ordered MgSn0.5Ge0.5N2 (space group Pc, monoclinic) was studied in DFT (PBEsol), where its volume equals 12.8 Å³/atom.
Within DFT (PBE), ordered SnZn0.5Cd1.5S0.5Se2.5 (space group P3m1, trigonal) is found to have a formation energy of -0.48 eV/atom.
Within r2SCAN+D3(BJ), ordered Zr0.5Ti0.5I4 (space group C2, monoclinic) (-1.5% equibiaxial strain in (100), other strain components zero) is found to have a theoretical smallest direct gap of 1.333 eV.
Within PW91, ordered Sn0.5Ge0.5Te (space group Cm, monoclinic) is found to have a volume of 30.5 Å³/atom.
TaSeTe (space group P-6m2, hexagonal) was studied in rev-vdW-DF2, where its density of states within about 0.2 eV of the Fermi level equals 1.035 states/eV per atom.
A sheet of WMo2S6 (+2.4% biaxial strain in its plane) was studied in RPBE+SOC, where its ionization potential equals 5.65 eV.
Cs2PdCl4 (space group P4/mmm, tetragonal) was studied in PW91, where its theoretical band gap equals 1.68 eV.
Within CHGNet 0.3.0 (machine-learned potential), W2MoSi6 (space group C222) (+3% biaxial strain in the (001) plane) is found to have an energy relative to the unstrained cell of 10.54 meV/atom and a mean in-plane stress, positive in tension of 4.555 GPa.
Within MACE-MPA-0 (machine-learned potential), ordered Cd0.2Zn0.8O (space group Cm, monoclinic) is found to have a volume of 13.2 Å³/atom.
TaW2N3 (space group Amm2, orthorhombic) (+3% equibiaxial strain in (100), other strain components zero) was studied in DFT (PBEsol), where its density of states within about 0.2 eV of the Fermi level equals 0.493 states/eV per atom, its energy relative to the unstrained cell equals 47.07 meV/atom and its mean in-plane stress, positive in tension equals 22.89 GPa.
Within PET-OMAD-S+D3(BJ) (machine-learned potential), ordered In0.5Al0.5P0.5As0.5 (space group Pm, monoclinic) is found to have a volume of 23.4 Å³/atom.
Within DFT (LDA), tausonite (SrTiO3) is found to have a theoretical smallest direct gap of 2.129 eV. When SrTiO3 (Pm-3m) is measured, the smallest direct gap is 3.77 eV (cubic perovskite, single crystal, 300 K, spectroscopic ellipsometry).
Within DFT (PBE), PNbO4 (space group Cmcm, orthorhombic) is found to have a bulk modulus of 126 GPa.
Within AM05, BeVMn (space group Ama2, orthorhombic) (+0.5% equibiaxial strain in (001)) is found to have a density of states within about 0.4 eV of the Fermi level of 0.835 states/eV per atom.
PtNiGeSi (space group P21, monoclinic) (+3% equibiaxial strain in (100)) was studied in DFT (PBE), where its density of states at the Fermi level equals 0.458 states/eV per atom.
Within optB88-vdW, ordered Cd0.25Zn0.75O (space group R3m, rhombohedral) (remark: doubtful: the gap is so narrow that the bands may be inverted) is found to have a hole mass (harmonic mean over directions) of 0.265 m_e.
Within GLLB-SC, ZnSnO2 (space group P4mm, tetragonal) (at p = 3 GPa) (remark: doubtful) is found to have a hole mass (harmonic mean over directions) of 0.696 m_e.
NiAl5 (space group C2/m) was studied in DFT (r2SCAN), where its formation energy equals -0.15 eV/atom.
Within DFT (PBE), FeAuGa2 (space group P4/mmm, tetragonal) (remark: without LO-TO splitting) is found to have a highest zone-center phonon of 226 cm-1.
Within DFT (PBEsol), a two-dimensional structure of WS2 (+2% in-plane uniaxial strain perpendicular to the shortest lattice vector) is found to have a lowest optical phonon at the zone centre (negative if imaginary) of 290.9 cm⁻¹.
Within DFT (PBE), Fe2CoCu (space group P2/m) (+1.2% biaxial strain in the (001) plane) is found to have a volume of 11.8 Å³/atom.
Within revPBE, Ag2In2Bi (space group P3m1, trigonal) is found to have a density of states within about 0.2 eV of the Fermi level of 0.404 states/eV per atom.
Within r2SCAN+D3(BJ), ordered ZnSi0.25Ge0.75N2 (space group P1, triclinic) (uniaxially strained by -2.4% along [010]) is found to have a hole mass (harmonic mean over directions) of 1.306 m_e, an energy relative to the unstrained cell of 4.081 meV/atom and a uniaxial stress, positive in tension of -4.659 GPa.
Within hybrid DFT (HSE06), a sheet of GeSb2S4 (remark: doubtful: the step to a band edge, which was taken from another method's bands, may not hold here) is found to have an ionization potential of 5.35 eV.